First-principles data

Experimentally, HgCr2O4 (Fd-3m) has a volume of 11.53 Å³/atom (293 K, diffraction). mercury chromite (#227) was studied in r²SCAN+U+rVV10, where its volume per atom equals 11.6 Å3/atom.
Within r²SCAN+rVV10, Rb2CoF4 (I4/mmm) is found to have a volume per atom of 16.3 Å3/atom.